Crystal	Space group	Theory	Result	experimental value
K2CuNbS4	No. 70	DFT-PBE	a-axis lattice constant 5.575 Å; unit cell dimension b 13.413 Å	a = 5.585, b = 13.132, c = 23.126 Å (diffraction, on the paper's own axes)
1T-SnSe2	P-3m1	LAK	a-axis lattice constant 3.905 Å; lattice parameter c 6.456 Å	a = 3.811, c = 6.137 Å (powder X-ray diffraction)
YAg	No. 221	BEEF-vdW	a-axis lattice constant 3.666 Å	a = 3.619 Å (300 K)
Li2In2SiSe6	No. 9	BEEF-vdW	a-axis lattice constant 12.936 Å; unit cell dimension b 7.514 Å; lattice parameter c 12.888 Å; angle between the a and c axes 109.87 deg	a = 12.621, b = 7.379, c = 12.58 Å (single crystal, 296 K, single-crystal diffraction, on the paper's own axes)
AlTi4N3	No. 194	HSEsol	a-axis lattice constant 2.946 Å; lattice parameter c 23.134 Å	a = 2.988 Å (hexagonal)
TiRh3	No. 221	BEEF-vdW	a-axis lattice constant 3.866 Å	a = 3.823 Å (L1_2)
aluminium iodide	No. 14	r2SCAN-L	a-axis lattice constant 9.782 Å; unit cell dimension b 6.265 Å; lattice parameter c 12.176 Å; angle between the a and c axes 108.04 deg	-
rock-salt potassium bromide	No. 225	DFT-PBE	a-axis lattice constant 6.705 Å	a = 6.59 Å (298 K)